Computed values

Task: estimate the r²SCAN result for a (112̄0) slab of Ho₂In (#194).
Answer: specific surface energy 0.99 J m⁻²

Task: estimate the r²SCAN result for the (21-30) surface of SrZnOSe (P63mc).
Answer: specific surface energy 0.63 J m⁻²

Q: What does HSE give for AgZnInSe₃ (#20) (carriers: both)?
A: The me* (HSE06, lightest direction) is 0.12 mₑ, the maximum eigenvalue of the electron effective mass tensor at the HSE06 level is 0.12 mₑ, the assured m*_DOS,e (HSE06) is 0.11 mₑ, the n-type Fermi surface complexity factor Nv*K* from HSE06 is 0.9, the assured Nv*K* for electrons (HSE06) is 0.9 and the minimum vertical separation between the two lowest conduction bands near the CBM (HSE06) is 2.14 eV.

Task: estimate the r²SCAN+U result for orthorhombic aluminum molybdate.
Answer: mean atomic volume 15.2 A^3/atom

Q: What does r²SCAN+rVV10 give for Sr₃CuAg₂ (#62)?
A: The heat of formation is -0.17 eV/atom.

Task: estimate the r²SCAN result for a (001) slab of La₂InO₂ (#139).
Answer: r2SCAN molecular adsorption energy of H₂ -0.16 eV

Task: estimate the r²SCAN result for Sn₂MoO₆ (#136).
Answer: ρ 6.65 g/cm3, signed distance to the hull of all other phases (positive above) 65 meV/atom and crystal binding energy relative to isolated atoms 5.13 eV/atom

Task: estimate the r²SCAN result for Sc₃PtCu₂ (#164).
Answer: majority-minus-minority spin polarisation of the current 0.00 %, lowest plasma frequency ωp along any direction 4.17 eV, maximum plasma frequency over all directions 4.25 eV, bulk resistivity times mean free path, ρ0λ 12.7 10⁻¹⁶ Ω m², product of bulk resistivity and mean free path along the most favourable axis 12.4 10⁻¹⁶ Ω m² and ρ0λ along the worst transport axis 12.9 10⁻¹⁶ Ω m²

Task: estimate the r²SCAN result for Zr₆GaTe₂ (#189).
Answer: rigidity modulus 48 GPa and Young's modulus E 127 GPa

Task: estimate the HSE06 with spin-orbit coupling where it matters, averaged at 300 K, over all directions result for TlAgS (#62).
Answer: HSE06 mean hole effective mass mh* 0.75 mₑ

Q: What does r²SCAN give for Rh₂Cu (#164)?
A: The heat of formation is 0.05 eV/atom.

Q: What does r²SCAN give for a (001) slab of BaTbAgTe₃ (#63)?
A: The specific surface energy is 0.44 J m⁻².

Task: estimate the r²SCAN result for ordered Cu₂Sn₀.₅Ge₀.₅ (#63).
Answer: rigidity modulus 48 GPa and Young's modulus E 128 GPa

Q: What does GGA-PBEsol give for a (101) slab of Hf₄NiGa (#124) (NM calculation)?
A: The workfunction is 3.81 eV.

Task: estimate the the study of adsorption in BEEF-vdW (on RPBE's structures) result for a (111) slab of Sc₂Co₂₁B₆ (#225).
Answer: BEEF-vdW ensemble uncertainty in the O adsorption energy 0.22 eV

Task: estimate the r²SCAN result for a (111) slab of GdNiC₂ (#38) (remark: on the GdNi side of (111), with the saddle 0.10 eV below the gas).
Answer: r2SCAN activation energy for H₂ dissociation from the gas phase 0 eV

Q: What does r²SCAN give for Nb₄AlC₂ (#194)?
A: The surface energy weighted by Wulff facet area fractions is 2.40 J m⁻², the surface area fraction of the dominant form on the equilibrium crystal shape is 43 %, the degree of elongation of the equilibrium particle shape is 1.01, the Wadell sphericity of the Wulff polyhedron is 0.95 and the energy of formation for a particle 5 nanometres in size is -0.265 eV/atom.

Q: What does r²SCAN+rVV10 give for a (011̄8) slab of Y₄As₃ (#166)?
A: The workfunction is 3.43 eV.

Q: What does r²SCAN give for LaCd₃As₃ (#40)?
A: The ρ is 6.29 g/cm3, the signed distance to the hull of all other phases (positive above) is -15 meV/atom and the crystal binding energy relative to isolated atoms is 2.94 eV/atom.

Experimentally, CaMoO4 (I41/a) has a formation enthalpy of -1546 kJ/mol (298 K, Kubaschewski's thermochemical tables).
Task: estimate the HSE result for scheelite-type calcium molybdate.
Answer: heat of formation -2.55 eV/atom

Experiment gives Ag3PO4 (P-43n) a formation enthalpy of -988.31 kJ/mol.
Q: What does r²SCAN give for cubic silver orthophosphate?
A: The heat of formation is -1.22 eV/atom.

Q: What does r²SCAN+rVV10 give for silver(II) hexafluoroantimonate (#2)?
A: The ρ is 4.69 g/cm3, the signed distance to the hull of all other phases (positive above) is -17 meV/atom and the crystal binding energy relative to isolated atoms is 3.56 eV/atom.

Q: What does HSE06, as a correction to r²SCAN+rVV10 give for a (110) slab of AgPd₂F₅ (#12) (remark: a learned potential puts a cut that couldn't be used 0.30 J/m² lower; the crystal distorts in a learned potential)?
A: The ionisation potential at the HSE06 level is 7.38 eV and the EA (HSE06, most stable surface) is 4.96 eV.

In the lab, YMg (Pm-3m) shows a formation enthalpy of -25.2 kJ/mol (powder).
Q: What does r²SCAN+rVV10 give for B2 YMg?
A: The heat of formation is -0.11 eV/atom.

Task: estimate the r²SCAN+rVV10 result for Mn₅GeSi₂ (#63) (elements: metals).
Answer: ΔE for the lowest-energy site swap of two unlike atoms 0.05 eV

Q: What does HSE give for Mg₂CdTe₃ (#9)?
A: The magnetic moment is 0.00 μB/atom.

Task: estimate the band alignment in G0W0 (on r²SCAN's bands) result for the (111) surface of Ca2ZrO4 (Pbam).
Answer: ionization energy (G0W0) 6.61 eV and E_vac − E_CBM (G0W0, most stable face) 0.38 eV

Q: What does r²SCAN give for ordered Fe₃Sn₀.₅Si₀.₅ (#123)?
A: The mean atomic volume is 12.6 A^3/atom.

Measurements on Ni2B (I4/mcm) find a volume of 8.82 Å³/atom (diffraction).
Q: What does r²SCAN+rVV10 give for dinickel boride (#140)?
A: The mean atomic volume is 8.5 A^3/atom.

Q: What does r²SCAN give for Mg₃Ag₂ (#139)?
A: The magnetic moment is 0.00 μB/atom.

Task: estimate the r²SCAN result for the (211) surface of Ho2CdGe2 (P4/mbm).
Answer: specific surface energy 1.15 J m⁻²

Task: estimate the r²SCANh result for Cu₈In₇AlSe₈S₈ (#5).
Answer: heat of formation -0.68 eV/atom